At the LDA level, NbMo2CrN4 (P2/m) (+3% biaxial strain in the (100) plane) shows a magnetization M of 0.00 μB/atom.
According to HSE, orthorhombic V2GeO4F2 (Pnma) (biaxial ε_∥ = +2%, (100) plane) has a magnetization M of 0.44 μB/atom.
At the WC level, tetragonal Sn2FeTaO6 (P4/mmm) (remark: not the ground state) shows a magnetization M of 0.39 μB/atom.
According to r2SCAN+rVV10, cubic CoPd (Pm-3m) has a magnetization M of 1.20 μB/atom. In experiments on CoPd (Fm-3m), the saturation moment per atom is 1.16 μB (extrapolated to 0 K and infinite field, magnetic induction).
At the LDA (VWN)+U level, monoclinic MnGeS2 (C2/m) (biaxial ε_∥ = -1%, (001) plane) shows a magnetization M of 0.00 μB/atom.
At the GGA-PBEsol level, trigonal TiCrRuN3 (P3m1) (at 6 GPa) shows a magnetization M of 0.49 μB/atom.
At the rev-vdW-DF2 level, trigonal TaMo3S5Se3 (P3m1) (remark: doubtful) shows a magnetization M of 0.02 μB/atom.
At the revPBE level, a nanosheet of Fe2SbPSe6 (under an in-plane biaxial strain of +1.5%) shows a magnetization M of 0.18 μB/atom.
According to r²SCAN, L12 FeNi3 (Pm-3m) has a magnetization M of 1.31 μB/atom. Experimentally, it has a saturation moment per atom of 1.183 μB (magnetic induction).
At the LDA level, B2 MnPd (remark: not the ground state) shows a magnetization M of 2.14 μB/atom.
According to GGA-PBE, TiRu6Ge3Si3 (P3m1) has a magnetization M of 0.09 μB/atom.
According to PBE+U, monoclinic KNiHf2F11 (C2/m) has a magnetization M of 0.13 μB/atom.
At the GGA-PBEsol level, rhombohedral MnSnSe3 (R3) shows a magnetization M of 0.69 μB/atom.
According to r²SCAN, Co3In2Te2 (R-3m) (spins ferromagnetic) has a magnetization M of 0.61 μB/atom.
At the GGA-PBE level, monoclinic HfNbV2O8 (C2/m) shows a magnetization M of 0.25 μB/atom.
At the LDA level, tetragonal CdCo3O4 (P-4m2) (remark: not the ground state) shows a magnetization M of 1.06 μB/atom.